Ag3AuZn2O8 in P-1, same cell size and shape as Ag3AuCd2O8; evGW0@r²SCAN; calculated smallest direct gap: 2.305 eV
YNaSn2S4 in P2/m, same cell size and shape as YAgSn2S4; HSE06; calculated smallest direct gap: 1.256 eV
SnGe4S3Te2 in I4mm; HSE06; calculated smallest direct gap: 0.543 eV
Mg2Ga2S5 in P-3m1, -2% biaxial strain parallel to (0001); BEEF-vdW; calculated smallest direct gap: 1.478 eV
GaVO4 in Cmcm, same cell size and shape as AlVO4; HSE06; calculated smallest direct gap: 4.991 eV
HfGeO4 in I41/a; evGW0@r²SCAN; calculated smallest direct gap: 6.927 eV
HfS3 in P21/m, uniaxial [100] strain of +1.5%; LDA; calculated smallest direct gap: 0.953 eV [measured: HfS3 (monoclinic ZrSe3-type, P21/m): smallest direct gap = 2.3 eV (nanostructure, UV-vis-NIR absorption)]
Cs3Rb2CuBiSb in R3m, P = 6 GPa; HSE06; calculated smallest direct gap: 1.894 eV; hole mass (harmonic mean over directions): 0.900 m_e